Simulation summary

CoRh₄V₄ (I4/mmm, #139), copper incorporated on the rhodium sublattice (Cu_Rh), 1 in every 12 substituted by HSE06 hybrid DFT => density of electronic states g(E) within roughly 0.4 eV on either side of the Fermi level 0.632 states/eV per atom
Al₂Cu₂NbTa (Amm2, #38) by DFT (PBEsol) (remark: doubtful: the average over energy may be far from the value at the Fermi level itself, and can even change the other way) => density of electronic states g(E) within roughly 0.4 eV on either side of the Fermi level 0.723 states/eV per atom
MgTi2Mo (P4/mmm), (110) surface, 9.1 Å film by r²SCAN+rVV10 => workfunction 4.39 eV
FeMnAs(101̄0) slab (P6̄2m, #189), 10.7 Å thick layer by HISS => workfunction 4.15 eV
NbRhPtCu (I-4m2), (100) surface, 7.8 Å film by r2SCAN meta-GGA => surface formation energy 2.66 J/m2
211 MAX phase vanadium aluminum carbide, hafnium incorporated on the vanadium sublattice (Hf_V), 1 in every 16 substituted by mBEEF => density of electronic states g(E) within roughly 0.4 eV on either side of the Fermi level 0.534 states/eV per atom
Be2Hg8Se6Te3S (C2) by B1WC (remark: doubtful: it includes the strain energy of another functional's geometry) => formation energy referenced to the Imm2 phases of BeHg₄Se₃Te₂ and BeHg₄Se₃S₂ 8.544 meV per atom
ordered Hf₀.₅Zr₀.₅B₂(112̄0) slab (P6/mmm, #191), 7.9 Å thick layer by r2SCAN meta-GGA => density of electronic states g(E) within roughly 0.2 eV on either side of the Fermi level 0.382 states/eV per atom
GaCu₂Ni₃(101̄0) slab (P3̄m1, #164), 10.3 Å thick layer by HSE12s (remark: doubtful: it includes the strain energy of another functional's geometry) => surface formation energy 1.86 J/m2
Zr5Pb3 (P63/mcm), Sc substituting for Zr (8-fold site), 1 in 20 by PET-MAD-S 1.6 (machine-learned potential) => substitutional energy -0.16 eV
Cs2Sb (Pnma) by r²SCAN+D3(BJ)-ATM => volume 48.1 Å^3/atom [lab value: volume 46.27 Å³/atom (diffraction)]
Pt2Ni3CuAl6 (Amm2), neutral Ni-on-Al antisite (next to 6 Al, 2 Cu, 2 Ni and 4 Pt), 24-atom cell by BEEF-vdW => density of electronic states g(E) within roughly 0.4 eV on either side of the Fermi level 0.411 states/eV per atom
ordered Mg₀.₂₅Cd₀.₇₅Te(010) slab (Cm, #8), 6.9 Å thick layer by r²SCAN+D3(BJ)-ATM (remark: doubtful: it includes the strain energy of another functional's geometry) => surface formation energy 0.36 J/m2
CaMg4Rh (Pmma), neutral Ca-on-Rh antisite, 48-atom cell by r2SCAN meta-GGA => density of electronic states g(E) within roughly 0.4 eV on either side of the Fermi level 0.525 states/eV per atom
Cu2CdSiS4 (Pmn21), V substituting for Cd, 1 in 4 by HSE06 hybrid DFT => substitutional energy -0.78 eV
A15 SnTa₃, aluminum incorporated on the tin sublattice (Al_Sn), 1 in every 16 substituted by DFT (PBEsol) => density of electronic states g(E) within roughly 0.4 eV on either side of the Fermi level 0.985 states/eV per atom